Calculated properties

LaYO3 (space group P-3m1) (+3.6% (0001) biaxial strain, out-of-plane dimension fixed) was studied in LDA, where its low-frequency dielectric constant equals 40.2. Experimentally, LaYO3 (Pnma) has a static permittivity of 29 (film, La2O3 and Y2O3 combined 1:1).
SiSSe (space group P3m1) was studied in PBE+D3(BJ), where its low-frequency dielectric constant equals 13.6.
Sc2InN3 (space group P-3m1) (+1% equibiaxial strain in (0001)) was studied in r²SCAN+D3(BJ), where its low-frequency dielectric constant equals 42.4.
GeSi5N8 (space group R-3m) was studied in PBEsol, where its low-frequency dielectric constant equals 13.3.
Within PBEsol, NaCl-type NaH is found to have a low-frequency dielectric constant of 9.6.
GeHf2N4 (space group P21/m) was studied in PBEsol, where its low-frequency dielectric constant equals 14.5.
GaN (space group P63/mmc) was studied in PBEsol, where its low-frequency dielectric constant equals 52.6. In experiments on GaN (wurtzite, P63mc), the static permittivity is 9.
Within PBE, xenotime YPO4 (space group I41/amd) is found to have a low-frequency dielectric constant of 9.5. In the lab, it shows a static permittivity of 8.1 (xenotime, natural mineral).
TiSiO4 (space group Cmmm) (-2.25% (010) biaxial strain, out-of-plane dimension fixed) was studied in PBEsol (remark: doubtful), where its low-frequency dielectric constant equals 39.3. When Ti0.5Si0.5O2 (alloy) is measured, the static permittivity is 23 (sol-gel film calcined at 600 C, 0.5 kHz to 13 MHz, approximate).
tetragonal scheelite NaO4I (-3% equibiaxial strain in (001)) was studied in PBE, where its low-frequency dielectric constant equals 8.4. Measurements on unstrained NaO4I (scheelite structure, I41/a) find a static permittivity of 6.3 (polycrystal, 298 K).
NaMgAs (space group P4/nmm) (under uniaxial strain of -1.5% in the [100] direction) was studied in PBEsol (remark: doubtful), where its low-frequency dielectric constant equals 16.5.
Within PBE, rock-salt NaI is found to have a low-frequency dielectric constant of 8.4. Measurements on it find a static permittivity of 7.28 (298 K).
Within PBE, NiAs-type BaO (space group P63/mmc) (-1% equibiaxial strain in (0001)) (remark: doubtful) is found to have a low-frequency dielectric constant of 28.4. Experimentally, unstrained BaO (Fm-3m) has a static permittivity of 34 (dielectric measurement up to radio frequencies).
Al3GaN4 (space group Pm-3m) (+0.75% biaxial strain in the (001) plane) was studied in PBEsol, where its low-frequency dielectric constant equals 24.6.
Within PBE, normal spinel Mg2SnO4 is found to have a low-frequency dielectric constant of 10.0. Experiment gives Mg2SnO4 (alloy, Fd-3m) a static permittivity of 7.6 (microwave cavity).
Within PBEsol, thiogallate-type CdAl2Se4 (+2.4% (001) biaxial strain, out-of-plane dimension fixed) is found to have a low-frequency dielectric constant of 9.4.